Calculated properties

gamma-TaON was studied in HSE06, where its calculated bandgap equals 3.42 eV. Measurements on it find a band gap of 2.03 eV (powder, optical).
Ca$_{5}$GeSi$_{2}$ (I4/mcm) was studied in PBEsol, where its calculated bandgap equals 0.00 eV.
Within HSE06, PrNHCl (Pnma) (remark: 4f levels left out) is found to have a calculated bandgap of 4.00 eV.
Sr4CaO5 (R-3m) was studied in HSE06, where its calculated bandgap equals 4.82 eV.
Within HSE06, α-GeSe is found to have a calculated bandgap of 1.14 eV. As measured, it has a band gap of 1.08 eV (indirect).
Within HSE06, Mg$_{3}$HgO$_{4}$ (Cm) is found to have a calculated bandgap of 2.18 eV.
Within HSE06, SrCd2ZnSe4 (I-4) is found to have a calculated bandgap of 2.12 eV.
Within HSE06, Sc2(CN2)3 (R-3c) is found to have a calculated bandgap of 4.67 eV.
SrNb$_{2}$O$_{4}$ (Pbcm) was studied in TASK, where its calculated bandgap equals 1.95 eV.
NaZn$_{2}$InTe$_{4}$ (I$\bar{4}$2m) was studied in HSE06, where its calculated bandgap equals 1.84 eV.
Within HSE06, tetragonal CdP$_{2}$ is found to have a calculated bandgap of 2.14 eV. As measured, it has a band gap of 2.02 eV (single crystal, 293 K).
SrZn$_{2}$P$_{2}$ (P$\bar{3}$m1) was studied in G0W0 with spin-orbit coupling, where its calculated bandgap equals 1.65 eV. In the lab, it shows a band gap of 1.7 eV (powder, diffuse reflectance).
Within r2SCAN, Y$_{2}$NiAlGe$_{5}$ (Amm2) is found to have a calculated bandgap of 0.00 eV.
schafarzikite-type ZnSb$_{2}$O$_{4}$ was studied in G0W0 with spin-orbit coupling, where its calculated bandgap equals 4.34 eV.
HfZr3O8 (I-42m) was studied in HSE06, where its calculated bandgap equals 5.83 eV.
Within HSE06, Li$_{2}$SnSiS$_{4}$ (I$\bar{4}$2m) is found to have a calculated bandgap of 2.53 eV.